Ti2Cu2WRu3 intermetallic (P4mm) | SevenNet-0 (machine-learned potential) | lowest optical phonon at the zone centre (negative if imaginary): 64.30 cm⁻¹
MoTeSe (Pmn2_1) | DFT (LDA) | density of states within about 0.2 eV of the Fermi level: 0.333 states/eV per atom | shear modulus (Hill average): 81.71 GPa | Young's modulus (Hill average): 199.0 GPa | Poisson's ratio (Hill average): 0.218 | longitudinal speed of sound in a polycrystal: 5.329 km/s | transverse speed of sound in a polycrystal: 3.200 km/s
YLuH2O2S2 (Pm) | r2SCAN0 | calculated smallest direct gap: 5.332 eV
wurtzite GaAs, biaxially strained by +3% in the (11-20) plane, cell otherwise fixed | MN15 | calculated smallest direct gap: 1.977 eV [observed: unstrained GaAs (F-43m): band gap 1.42 eV (300 K)]
Pb2CuInO3S (P4/nmm) | DFT-HSE06 | onset of strong absorption (10 per μm): 2.805 eV | reflectance at 589 nm: 23.24 % | refractive index at 589 nm: 2.857 | extinction coefficient at 589 nm: 0.103 | refractive index at 193 nm: 2.067 | extinction coefficient at 193 nm: 1.873
TaCoNiGa intermetallic (F-43m) | v2-sregTM | density of states within about 0.2 eV of the Fermi level: 0.982 states/eV per atom | mean Fermi velocity: 2.112 10⁵ m/s
Nb5WCo4 intermetallic (P4/mmm) | DFT-PBEsol | bulk modulus: 228 GPa
rubidium copper chloride (Rb2CuCl3) (I4/mmm) | MACE-MPA-0 (machine-learned potential) | lowest optical phonon at the zone centre (negative if imaginary): -85.91 cm⁻¹
Sn4Ge2Se3Te3 (P2/m), -1% isotropic strain within the (001) plane | DFT-r2SCAN | lattice constant a: 7.311 Å | lattice constant b: 4.240 Å | lattice constant c: 10.65 Å | density: 6.234 g/cm³ | mean distance to the nearest neighbour: 2.963 Å | shortest distance from Sn to its first shell of neighbours: 2.980 Å
Hf2S3Te (C2/m), +1% [010] uniaxial strain | r2SCAN+D3(BJ) | energy relative to the unstrained cell: 0.824 meV/atom | uniaxial stress, positive in tension: 1.199 GPa
ZrIrCuAl intermetallic (P4_2/mmc) | WC | density of states within about 0.4 eV of the Fermi level: 0.472 states/eV per atom
sodium tin molybdenum nitride (Na2SnMoN4) (I-4) | DFT-r2SCAN | bulk modulus: 73 GPa
Ta2Co2Al intermetallic (P4/mbm), +3% isotropic strain within the (001) plane | DFT (LDA) (remark: doubtful: the k-mesh, or the interpolation on it, may be too coarse) | density of states within about 0.2 eV of the Fermi level: 0.681 states/eV per atom
Hf4WSe6Te4 (P3m1) | r2SCAN+rVV10 | volume: 26 Å³ per atom
scheelite-type YVO4, at p = 3 GPa | DFT-HSE06 | calculated band gap: 4.5 eV [observed: YVO4 (zircon, I41/amd) at ambient pressure: band gap 3.8 eV (single crystal, optical absorption and reflectance)]
AlB3N2As2 (Pmm2) | GW (G₀W₀@r2SCAN) | calculated smallest direct gap: 0.478 eV